Calculated properties

With PET-OMat-S (machine-learned potential), we obtain for SnSi7C2Ge6 (R3m) (-0.8% isotropic strain within the (0001) plane) an energy relative to the unstrained structure of 1.464 meV atom⁻¹ and a mean biaxial stress (tension positive) of -1.493 GPa.
Experimentally, unstrained TaN (P-6m2) has a volume of 10.78 Å³/atom (diffraction). Calculations on θ-TaN (-1.2% isotropic strain within the (10-10) plane) with vdW-DF3-opt2 yield a cell volume per atom of 10.6 Å^3/atom.